DFT results

| Compound | Space group | Case | Functional | Result | expt. |
|---|---|---|---|---|---|
| orthorhombic Nb-Pt compound Nb5Pt | Cmmm | - | GGA-PBEsol | lowest zone-centre optic mode frequency (negative when imaginary) 95.53 1/cm | - |
| tetragonal ordered ZnS0.5Se0.5 | P-4m2 | - | PET-MAD-S 1.6 (machine-learned potential) | lowest zone-centre optic mode frequency (negative when imaginary) 65.83 1/cm | - |
| tetragonal radium gold indium oxide (Ra2AuInO4) | P4/mmm | +1.5% (110) biaxial strain, out-of-plane dimension fixed | r²SCAN | lowest zone-centre optic mode frequency (negative when imaginary) 53.56 1/cm | - |
| In2O3 | Pbcn | +0.75% uniaxial strain along [010] | r2SCAN+D4 | lowest zone-centre optic mode frequency (negative when imaginary) 96.55 1/cm; one-third of the trace of the high-frequency dielectric tensor 4.663; directionally averaged long-wavelength refractive index 2.159 | unstrained In2O3 (Ia-3): electronic permittivity = 3.95, refractive index = 2.093 (at 589.3 nm, minimum-deviation prism) |
| trigonal lithium iodide (LiI) | P-3m1 | [1-100] axis strained by +1%, remaining dimensions unchanged | r2SCAN+D3(BJ) | lowest zone-centre optic mode frequency (negative when imaginary) 47.13 1/cm | - |
| hexagonal cesium bromide (CsBr) | P63/mmc | wurtzite input cell | GGA-PBEsol | lowest zone-centre optic mode frequency (negative when imaginary) 24.87 1/cm | - |
| Cu3Ti-type Cu3Sn | - | +1.6% (001) biaxial strain, out-of-plane dimension fixed | GGA-PBEsol | lowest zone-centre optic mode frequency (negative when imaginary) 88.99 1/cm | - |
| tetragonal ordered In0.5Ga0.5BN2 | I-42m | at 1.5 gigapascals | r²SCAN | lowest zone-centre optic mode frequency (negative when imaginary) 211.1 1/cm; lattice thermal conductivity (κxx + κyy + κzz)/3 at 300 K 30.46 W/mK; κL (⊥ c, 300 K) 30.08 W/mK; c-axis phonon thermal conductivity κph at T = 300 K 31.21 W/mK; average lattice thermal conductivity of the isotopically pure crystal at 300 K 30.88 W/mK | - |
| monoclinic calcium tantalum nitride (Ca2TaN3) | C2/c | - | HSE | lowest zone-centre optic mode frequency (negative when imaginary) 96.55 1/cm | - |
| infinite-layer LaNiO2 | - | -3% (100) biaxial strain, out-of-plane dimension fixed | GGA-PBEsol | lowest zone-centre optic mode frequency (negative when imaginary) 113.7 1/cm | - |
| cubic magnesium zirconium arsenide (MgZr3As) | Pm-3m | - | HSE | lowest zone-centre optic mode frequency (negative when imaginary) -69.88 1/cm | - |
| In4PAsSb2 | Pmm2 | +1% biaxial strain in the (001) plane, other dimensions held | PET-OMat-S+D3(BJ) (machine-learned potential) | lowest zone-centre optic mode frequency (negative when imaginary) 31.18 1/cm | - |
| trigonal C4 Si1 V2 W1 | P3m1 | - | GGA-PBEsol | lowest zone-centre optic mode frequency (negative when imaginary) 81.71 1/cm | - |
| cubic platinum nitride (PtN2) | Pa-3 | uniaxial [001] strain of +0.75% | GGA-PBEsol | lowest zone-centre optic mode frequency (negative when imaginary) 177.9 1/cm; one-third of the trace of the high-frequency dielectric tensor 18.65; directionally averaged long-wavelength refractive index 4.318 | - |
| tetragonal ordered TiPtNiIn0.5Al0.5 | P-4m2 | - | MACE-MPA-0 (machine-learned potential) | lowest zone-centre optic mode frequency (negative when imaginary) 67.09 1/cm | - |
| rhombohedral ordered Ga0.75Al0.25P | R3m | - | GGA-PBEsol | lowest zone-centre optic mode frequency (negative when imaginary) 63.89 1/cm; lattice thermal conductivity (κxx + κyy + κzz)/3 at 300 K 49.87 W/mK; κL (⊥ c, 300 K) 55.57 W/mK; average lattice thermal conductivity of the isotopically pure crystal at 300 K 52.01 W/mK | - |